Computed values

HfNbN (space group Cmmm) was studied in r²SCAN-L, where its enthalpy of formation equals -1.13 eV/atom.
Within r2SCAN, IrSiTa (space group F-43m, #216) (-2.25% biaxial strain in the (001) plane) (remark: without LO-TO splitting) is found to have a highest Γ-point phonon frequency of 309 1/cm.
KCaI2Br (space group P1) (+2% biaxial strain in the (001) plane) was studied in evGW0@r²SCAN, where its calculated band-gap energy equals 6.49 eV.
Within BEEF-vdW, Zr2Au4ZnAl (space group P-3m1) is found to have an average volume per atom of 19.1 Å3/atom.
Within HSE06, Zr2Au3Ag (space group P4mm) (remark: doubtful: it includes the strain energy of another functional's geometry) is found to have an enthalpy of formation of -0.47 eV/atom.
Within SevenNet-0 (machine-learned potential), Ag2PbTe4Zn (space group I-4, #82) is found to have a lowest optical phonon frequency at Γ (imaginary shown as negative) of 22.63 1/cm.
Within PBEsol, AgAl3 (space group Pmmm, #47) is found to have an electron-phonon coupling constant λ of 0.462 and an electron mean free path λ (300 K) of 13.42 nm.
Within r²SCAN+D3(BJ), BrCl2I (space group P-1, #2) (at 4 GPa) is found to have a lowest optical phonon frequency at Γ (imaginary shown as negative) of 57.26 1/cm.
I6MgV2 (space group C2/m, #12) was studied in PET-OMat-S+D3(BJ) (machine-learned potential), where its enthalpy of formation equals -0.94 eV/atom.
Within HSE06, KTaO3 (space group Pm-3m) (+2.4% uniaxial strain along [001]) is found to have a calculated minimum direct energy gap of 4.143 eV. As measured, unstrained KTaO3 (Pm-3m) has a smallest direct gap of 4.15 eV (295 K, spectroscopic ellipsometry).
I6In2RbY (space group R3, #146) was studied in PBEsol, where its bulk elastic modulus equals 11 GPa.
Within PBEsol, Mg3YZn4 (space group P4/mmm, #123) is found to have an enthalpy of formation of -0.18 eV/atom.
MgO3Zn2 (space group I-4m2, #119) (+2% biaxial strain in the (001) plane, other dimensions held) was studied in HSE06, where its calculated minimum direct energy gap equals 3.063 eV. Measurements on MgO3Zn2 (alloy, P63mc) find a band gap of 3.99 eV (film, optical transmission).
Within r2SCAN, BaCa2Ge2Sr (space group Pmn21, #31) is found to have an enthalpy of formation of -0.72 eV/atom.
I2Zn (space group P-3m1, #164) (on the lattice of ZnAt2) was studied in LDA (remark: without LO-TO splitting), where its highest Γ-point phonon frequency equals 155 1/cm.
Within PBEsol, Nb2NiPt (space group P4/mmm, #123) is found to have a lowest optical phonon frequency at Γ (imaginary shown as negative) of 121.9 1/cm, a phonon-limited basal-plane resistivity at 300 K of 11.78 uOhm cm, a phonon-limited resistivity along the c axis at 300 K of 9.497 uOhm cm, an electron-phonon coupling constant λ of 0.382 and an electron mean free path λ (300 K) of 7.544 nm.
Within MACE-MPA-0+D3(BJ) (machine-learned potential), Cd3In2GaP3Se3 (space group Cm) (at 2 GPa) is found to have an average volume per atom of 25.1 Å3/atom.
MgTe2Zn (space group P-4m2, #115) was studied in MACE-MPA-0 (machine-learned potential) (remark: without LO-TO splitting), where its highest Γ-point phonon frequency equals 268 1/cm.
Within PBEsol, Ba2Zn3 (space group R-3m, #166) (on the lattice of Ba2Au3) is found to have a N(E) within ~0.2 eV of EF of 1.069 states/eV per atom, a direction-averaged Drude plasma frequency of 2.643 eV, an in-plane Drude plasma frequency of 2.860 eV, an intraband plasma energy for polarisation parallel to the c axis of 2.144 eV, a ρ0λ averaged over transport directions of 22.64 10⁻¹⁶ Ω m² and a ρλ figure of merit for basal-plane transport of 19.43 10⁻¹⁶ Ω m².
Within r2SCAN, As7Mg4Sb (space group P1, #1) (remark: doubtful) is found to have a directionally averaged hole effective mass (harmonic mean) of 0.599 m_0.
C2Sc2Y (space group P-3m1, #164) was studied in HISS, where its average volume per atom equals 18.4 Å3/atom.
Within LDA, In3Bi2 (space group C2/m) is found to have a N(E) within ~0.4 eV of EF of 0.411 states/eV per atom.
In2N4ScY (space group P-42m, #111) was studied in PET-MAD-S 1.6 (machine-learned potential), where its bulk elastic modulus equals 127 GPa.
LaLuFe2O6 (space group R32) was studied in HSE06, where its calculated band-gap energy equals 2.02 eV.
Within PBEsol, CdMg5S5Se (space group P3m1, #156) is found to have a bulk elastic modulus of 56 GPa.
Within rSCAN, Hf2S (space group P63/mmc, #194) (-2.4% biaxial strain in the (10-10) plane) is found to have a N(E) within ~0.2 eV of EF of 0.340 states/eV per atom.
AlPbO3 (space group P-31m) (-1% uniaxial strain along [11-20]) was studied in PET-OMat-S (machine-learned potential), where its average volume per atom equals 15.6 Å3/atom.
CHf2N3Zr2 (space group P-3m1, #164) was studied in r²SCAN+rVV10, where its N(E) within ~0.2 eV of EF equals 0.249 states/eV per atom.
NTi2 (space group Cmcm, #63) was studied in vdW-DF-cx, where its N(E) within ~0.2 eV of EF equals 0.502 states/eV per atom.
Within HSE06, PdPtTi6 (space group Pm-3, #200) (+2.25% biaxial strain in the (110) plane) is found to have an average volume per atom of 16.1 Å3/atom.
Al3Cu (space group Pmmn, #59) was studied in r2SCAN, where its mass density equals 4.110 g/cm3, its mean NN distance equals 2.580 Å, its lattice parameter a equals 2.781 Å, its b equals 3.880 Å, its lattice parameter c equals 10.82 Å and its ⟨dNN⟩ (Cu site, 12-fold coordination) equals 2.682 Å.
Within PBEsol, Cd4HgS3Te2 (space group R3m, #160) (+6.75% shear strain between [11-20] and [1-100]) is found to have a strain energy per atom of 6.802 meV atom⁻¹ and a shear stress component of 1.195 GPa.